Q: What does AM05 give for C54 titanium disilicide(010) (Fddd) (4.1 Å film)?
A: The theoretical Eg is 0.00 eV.
In experiments on bulk TiSi2 (face-centred orthorhombic, Fddd), the band gap is 0 eV (a metal, no gap).

Q: What does SevenNet-l3i5 (machine-learned potential) give for GaAl2As3 (Immm)?
A: The ΔEf is -0.18 eV atom⁻¹.

Task: estimate the PBE result for ordered Cs0.5Rb0.5(100) (P4/mmm) (17.4 Å film).
Answer: average distance from each atom to its closest neighbor 5.170 Å, film thickness t from the outermost nuclear positions 15.28 Å and smallest interatomic separation 5.107 Å

Task: estimate the PBE result for ordered Sn0.25Ge0.375Si0.375 (Cm).
Answer: unit-cell parameter a 13.85 Å, unit-cell parameter b 4.098 Å, c 7.236 Å and β angle of the conventional unit cell 99.96 deg

Q: What does rSCAN give for a substitutional silicon impurity at the nitrogen site (SiN) (next to 3 In and 3 Sc) in Sc2InN3 (P-3m1) (1 in 12) (remark: doubtful: it includes the strain energy of another functional's geometry)?
A: The energy of substitution is 6.34 eV.

Task: estimate the SCAN result for ordered Ge0.4Si0.6 (Cm) (remark: doubtful: the k-points may have missed a band edge, or a crossing of bands).
Answer: theoretical largest spacing between adjacent energy levels near the Fermi level 0.893 eV and theoretical energy gap between occupied and unoccupied states 0.893 eV

Task: estimate the PBE result for RuNiSi2 (Pmn21) (remark: without LO-TO splitting).
Answer: highest-frequency Γ mode without LO–TO splitting 496 cm-1

Task: estimate the LDA result for a sheet of alpha-SnO (P4/nmm) (3 layers).
Answer: ionization energy 4.55 eV
When SnO (P4/nmm) is measured, the ionisation energy is 4.65 eV (film, p-type, measured in air, photoelectron spectroscopy in air).

Q: What does SevenNet-0 (machine-learned potential) give for Ga2Al2SiO8 (Cm)?
A: The bulk modulus B is 167 GPa.

Q: What does r2SCAN give for ordered W0.5Mo0.5Si2 (P4/mmm)?
A: The unit-cell parameter a is 3.208 Å, the c is 7.812 Å, the mass density is 8.097 g/cc, the average distance from each atom to its closest neighbor is 2.589 Å and the smallest interatomic separation is 2.571 Å.

Task: estimate the revPBE result for Sc2TaNbN4O2 (Amm2).
Answer: theoretical Eg 1.35 eV

Task: estimate the PBE result for Co3Fe (Pm-3m).
Answer: DOS within ~0.4 eV of EF 1.133 states/eV per atom, spin polarization near the Fermi level -40.62 % and max. atomic spin moment ms 2.575 μB

Task: estimate the PET-OMAD-S (machine-learned potential) result for zircon-type BTaO4.
Answer: cell volume per atom 8.8 A^3/atom
In the lab, BTaO4 (I41/amd) shows a volume of 8.82 Å³/atom (diffraction).

Task: estimate the vdW-DF-C09 result for Sc6Y3GaN10 (Amm2) (remark: doubtful: it includes the strain energy of another functional's geometry).
Answer: ΔEf -2.13 eV atom⁻¹

Q: What does PBE0@PBE give for neutral sulfur on the germanium site (SGe) in MgGeCS (Pmm2) (32-atom cell)?
A: The theoretical largest spacing between adjacent energy levels near the Fermi level is 1.827 eV and the theoretical energy gap between occupied and unoccupied states is 1.827 eV.

Q: What does PBE give for 4H-zinc(II) sulfide(11-20) (P63mc) (3.8 Å film)?
A: The E_surf is 0.31 J/m^2.